Calculated properties

| formula | symmetry | system | experimental value | functional | volume [Å³/atom] |
|---|---|---|---|---|---|
| tetragonal K2ClF | P4/mmm | - | - | PBEsol | 25.4 |
| α-cristobalite SiO2 | P4_12_12 | pressure: 3 GPa | SiO2 (P41212) at ambient pressure: volume = 14.35 Å³/atom (diffraction) | non-SCC DFTB (tight binding) | 11.3 |
| K2NiF6 | Fm-3m | - | - | PBE | 15.7 |
| BeZnSeTe | P3m1 | +0.75% biaxial strain in the (0001) plane | - | PET-MAD-S 1.6 (machine-learned potential) | 23.0 |
| tetragonal YTaO4 | I-4m2 | - | YTaO4 (P2/c): volume = 12.25 Å³/atom (diffraction) | MACE-MPA-0 (machine-learned potential) | 15.2 |
| D022 TiAl3 | I4/mmm | +1.6% uniaxial strain along [001] | - | r2SCAN | 15.8 |
| L12 Ni3Ge | - | - | - | r2SCAN | 11.0 |
| orthorhombic ordered In0.5Al0.5P0.5As0.5 | Pmm2 | biaxially strained by -1.5% in the (001) plane | - | r²SCAN+D4 | 23.6 |
| tetragonal NiCu3 | P4/mmm | - | - | PBEsol | 11.0 |
| tetragonal PbZnSe2 | P-4m2 | - | - | r2SCAN | 30.1 |
| rhombohedral ScYAl2N4 | R3m | - | - | PBEsol | 10.5 |
| cubic Ca3La | Pm-3m | - | - | PET-OMAD-S (machine-learned potential) | 39.4 |
| NaCl-type SrS | - | - | volume = 27.14 Å³/atom (diffraction) | PBEsol | 26.7 |
| rhombohedral SnP3 | R-3m | - | volume = 20.65 Å³/atom (diffraction) | r2SCAN | 21.3 |
| wurtzite MgS | P6_3mc | - | MgS (Fm-3m): volume = 17.61 Å³/atom (diffraction) | PBEsol | 22.5 |
| tetragonal AlBAs2 | P-4m2 | pressure: 6 GPa | - | PBE | 17.4 |
| Mg2Si | Fm-3m | -2.25% uniaxial strain along [110] | unstrained Mg2Si (Fm-3m): volume = 21.34 Å³/atom (diffraction) | CHGNet 0.3.0 (machine-learned potential) | 21.4 |
| orthorhombic NbWAl6 | Cmmm | - | - | PBEsol | 15.2 |
| trigonal ordered Mg0.5Zn0.5Se | P3m1 | - | - | PBEsol | 24.2 |
| tetragonal TiSiO4 | I-4m2 | - | - | WC | 10.1 |
| bcc W | - | biaxially strained by -2% in the (001) plane | unstrained W (Im-3m): volume = 15.85 Å³/atom (298 K, diffraction) | r2SCAN | 15.5 |
| cubic Laves phase Au2Bi | - | pressure: 4 GPa | Au2Bi (Fd-3m) at ambient pressure: volume = 20.87 Å³/atom (diffraction) | PBEsol | 20.3 |
| hexagonal CsO | P6_3/mmc | - | CsO (Immm): volume = 26.11 Å³/atom (diffraction) | rev-vdW-DF2 | 25.5 |
| tetragonal ordered AlP0.5As0.5 | P-4m2 | biaxially strained by -1% in the (001) plane | - | PBEsol | 21.4 |
| half-Heusler YNiSb | - | pressure: 1 GPa | YNiSb (F-43m) at ambient pressure: volume = 20.96 Å³/atom (diffraction) | PET-MAD-S 1.6 (machine-learned potential) | 20.9 |
| body-centered tetragonal In | - | - | volume = 25.49 Å³/atom (diffraction) | PBE | 27.5 |
| CaGaGeH | P3m1 | - | volume = 17.90 Å³/atom (diffraction) | PET-OMAD-S (machine-learned potential) | 16.9 |
| Ca3PCl3 | Pm-3m | +1.5% biaxial strain in the (001) plane | unstrained Ca3PCl3 (Pm-3m): volume = 26.22 Å³/atom (diffraction) | LDA | 25.3 |
| wurtzite GeC | P63mc | at 3 GPa | - | TPSS | 11.7 |
| zincblende BeSe | - | - | - | PET-MAD-S 1.6 (machine-learned potential) | 17.2 |
| AlB2-type VB2 | P6/mmm | - | volume = 7.82 Å³/atom (diffraction) | r2SCAN | 7.8 |
| fcc Ir | Fm-3m | - | volume = 14.15 Å³/atom (diffraction) | PBE | 14.5 |